formula	symmetry	system	experiment	method	remark	result
Fe3 In1 O6	No. 146	-1% biaxial strain in the (0001) plane	-	PBEsol	-	largest spin moment on one atom 3.730 μB; energy relative to the unstrained cell 2.461 meV/atom; mean in-plane stress, positive in tension -3.379 GPa
CrMnO4	P21/m	-0.8% uniaxial strain along [001]	-	PBEsol	-	largest spin moment on one atom 2.799 μB; energy relative to the unstrained cell 0.196 meV/atom; uniaxial stress, positive in tension -0.821 GPa
ilmenite-type MnNiO₃	-	-0.8% biaxial strain in the (0001) plane	unstrained MnNiO3 (R-3): ordered moment 2.2 μB (for Mn, neutron diffraction)	PBEsol+U	-	largest spin moment on one atom 2.895 μB
copper chromium disulfide	No. 160	-1% biaxial strain in the (0001) plane	unstrained CuCrS2 (R3m): ordered moment 2.37 μB (for Cr, by neutron diffraction)	PBEsol	-	largest spin moment on one atom 2.800 μB; energy relative to the unstrained cell 1.760 meV/atom; mean in-plane stress, positive in tension -1.649 GPa
KTl2CrF6	Fm-3m	-	-	r2SCAN	-	largest spin moment on one atom 2.870 μB
Cs2 F12 Li1 V3	No. 166	-	-	r2SCAN	-	largest spin moment on one atom 1.890 μB
Mn1 O6 Sr2 Ti1	No. 225	+1.8% shear strain between [001] and [110]	-	LDA	-	largest spin moment on one atom 2.497 μB; energy relative to the unstrained cell 1.371 meV/atom; shear stress 2.238 GPa
Al5 Ca3 V1	No. 194	-	-	PBE	-	largest spin moment on one atom 2.350 μB
CuCoAsO4	Cmcm	-	-	PBE+U	-	largest spin moment on one atom 2.730 μB
Cd1 Mn1 Se1 Te1	No. 160	-	-	SCAN	not the ground state	largest spin moment on one atom 4.442 μB
spinel cadmium dichromium tetraoxide	No. 227	-	-	r2SCAN	-	largest spin moment on one atom 2.459 μB
Co4 Ni1 Ru5	No. 123	-	-	PBEsol	-	largest spin moment on one atom 1.278 μB